According to SevenNet-0 (machine-learned potential), hexagonal CaF₂ [P6₃/mmc, no. 194] has a mean atomic volume of 12.7 Å³/atom. Measurements on CaF2 (Fm-3m) find a volume of 13.59 Å³/atom (298 K, diffraction). According to DFT-PBEsol, MgScRhPt [P42/mmc] has a mean atomic volume of 15.7 Å³/atom. According to vdW-DF2, hexagonal ZnTe [P6₄22, no. 181] has a mean atomic volume of 29.8 Å³/atom. Experimentally, ZnTe (F-43m) has a volume of 28.22 Å³/atom (diffraction). According to DFT-r2SCAN, tetragonal YFe₂C₂ [I4/mmm, no. 139] has a mean atomic volume of 11.2 Å³/atom. At the DFT-r2SCAN level, Pb4SSeTe2 [I4/mmm] shows a mean atomic volume of 31.7 Å³/atom. At the PET-OMAD-S (machine-learned potential) level, orthorhombic AgCuAl₂Se₄ [Pmm2, no. 25] shows a mean atomic volume of 22.6 Å³/atom. At the DFT-PBEsol level, monoclinic LaCe₂Sn₃Bi₆ [C2/m, no. 12] (+1% uniaxial strain along [010]) shows a mean atomic volume of 28.1 Å³/atom. At the HSE06+D3(BJ) level, Nb2CSe2 [R-3m] (started as R-3m) shows a mean atomic volume of 16.2 Å³/atom.